First-principles data

## LaAlH6 (R-3m), ε_biax = +1% in the (0001) plane, all other strains zero
GW (G0W0@PBE) results
theoretical minimum direct band gap: 4.632 eV

## cristobalite-type BPO4 (I-4), on the lattice of BAsO4
DFT (PBEsol) results
bulk elastic modulus: 45 GPa
measured: BPO4 (I-4): bulk modulus = 56 GPa (powder, high-pressure X-ray diffraction)

## BaPd2As2 (I4/mmm), input structure in space group C2/m
DFT (PBE) results
remark: doubtful: it includes the strain energy of another functional's geometry
energy relative to the P4/mmm phase: -9.96 meV/atom

## ordered Cd0.5Hg0.5S0.5Se0.5 (R3m), -1% (0001) biaxial strain
Stillinger-Weber (force field) results
lowest zone-centre optic mode frequency (negative when imaginary): 64.90 1/cm